According to HSE06@PBE, Li2NbBiO6 (R-3) has a calculated band-gap energy of 2.99 eV.

According to HSE06@PBE, InAu<sub>7</sub>O<sub>4</sub> (C2/m) (+1% biaxial strain parallel to (100)) has a calculated band-gap energy of 1.13 eV.

At the mBJ level, In<sub>2</sub>Ga<sub>3</sub>AlN<sub>6</sub> (Pm) (+1.5% biaxial strain parallel to (001)) shows a calculated band-gap energy of 1.52 eV.

At the HSE06 level, BST50 (P4/mmm) shows a calculated band-gap energy of 3.21 eV. Experimentally, BaSrTi2O6 (alloy, Pm-3m) has a band gap of 3.46 eV (film, optical absorption edge).

According to LDA, rhombohedral graphite (carbon) (-1% biaxial strain parallel to (0001)) has a calculated band-gap energy of 0.00 eV. As measured, unstrained C (phase not stated) has a band gap of 5.4 eV.

At the HSE06@PBE level, BaMgS<sub>2</sub> (R-3m) (constrained to the SrMgS<sub>2</sub> lattice) shows a calculated band-gap energy of 2.58 eV.

At the HSE06@PBE level, Mg8S4Se3Te (P3m1) (+1.5% biaxial strain in the (0001) plane) shows a calculated band-gap energy of 2.10 eV.

According to LDA, Cu<sub>2</sub>SSe (P3m1) (-0.75% biaxial strain parallel to (0001)) has a calculated band-gap energy of 0.00 eV.

According to HSE06@PBE, NaLiO2 (P63/mmc) has a calculated band-gap energy of 4.37 eV.

According to GW (G0W0 from PBE), MgIn<sub>2</sub>SiO<sub>6</sub> (P-6m2) has a calculated band-gap energy of 1.26 eV.

According to rSCAN, TaPtS<sub>4</sub> (P2/m) has a calculated band-gap energy of 0.00 eV.

At the LDA level, SbTaP2I2 (P-6m2, #187) (at 1.5 GPa) shows a calculated band-gap energy of 0.00 eV.